Heusler LuNi2Sn (Fm-3m, cubic) by DFT (LDA) -> bulk modulus B0 148 GPa
SrCu2O2 (I4_1/amd, tetragonal), +3% isotropic strain within the (100) plane by DFT (PBEsol) -> hole eff. mass (directional harmonic avg.) 0.674 m0, strain-induced change in total energy 12.04 meV/atom
ZrMnRhGe (F-43m, cubic) by DFT (PBEsol) (remark: without LO-TO splitting) -> highest optical phonon frequency at Γ 230 cm-1
HfVW2N2 (Amm2) by DFT (LDA) -> DOS near EF (about ±0.2 eV) 0.567 states/eV per atom
ZrV2S (Cmcm) by hybrid DFT (HSE06) -> cell volume per atom 15 Å^3/atom
Co7Ni2Cu (P3m1, trigonal), -2.4% axial strain in the [0001] direction by EAM (force field) -> cell volume per atom 11 Å^3/atom
Ni5Au2Sb (I4/mmm), on the lattice of Ni5Mn2Sb by PBEsol+SOC -> DOS near EF (about ±0.2 eV) 0.713 states/eV per atom
Sc2FeZn4Ge2 (I4/mmm, tetragonal), magnetic moments reversed on every other (110) plane by DFT (PBEsol) (remark: doubtful) -> energy relative to the ferromagnetically initialized state 155.2 meV per Fe atom
chalcopyrite ZnGeP2 (I-42d), -1.5% biaxial strain in the (110) plane, other dimensions held by GAM -> hole eff. mass (directional harmonic avg.) 0.269 m0, strain-induced change in total energy 5.962 meV/atom, direction-averaged in-plane stress σip (positive for tension) -3.044 GPa [expt.: unstrained ZnGeP2 (I-42d): hole mass = 0.5 m_e (260 to 430 K, transport)]
Hf2FeCo6 (C2/m, monoclinic), +2% isotropic strain within the (010) plane by PBEsol+DMFT -> long-time d-shell moment in the paramagnet (maximum over sites) 1.244 μ_B, largest instantaneous d-shell moment m_inst 2.066 μ_B, quasiparticle mass renormalization 2.011
C10H20N6NiO8S2 (P-1, triclinic), external pressure of 0.5 GPa by rVV10 -> lowest Γ-point phonon frequency excluding acoustic modes (imaginary reported as negative) 72.22 cm-1
Sn2CoN2 (I4/mmm, tetragonal) by hybrid DFT (HSE06) -> calculated bandgap 0.0 eV
SrNiPdSn2 (P4/nmm, tetragonal) by PET-OMat-S (machine-learned potential) -> lowest Γ-point phonon frequency excluding acoustic modes (imaginary reported as negative) -41.28 cm-1
PtPd3Ni2Si3 (Amm2), +1.5% biaxial strain in the (001) plane, other dimensions held by DFT (PBEsol) -> calculated bandgap 0.0 eV
rutile tin dioxide (P4_2/mnm, tetragonal), -3% isotropic strain within the (100) plane by DFT (PBEsol) -> cell volume per atom 12 Å^3/atom [expt.: unstrained SnO2 (P42/mnm): volume = 11.92 Å³/atom (diffraction)]
Pt5Ag3 (Amm2, orthorhombic) by rev-vdW-DF2 (remark: doubtful: it includes the strain energy of another functional's geometry) -> heat of formation 0.0 eV per atom